Benchmark for C3H5N3O4S (P-1)

Volume: calculated: r2SCAN+rVV10 9.82 Å³/atom | lab: 10.46 Å³/atom (288 K, diffraction)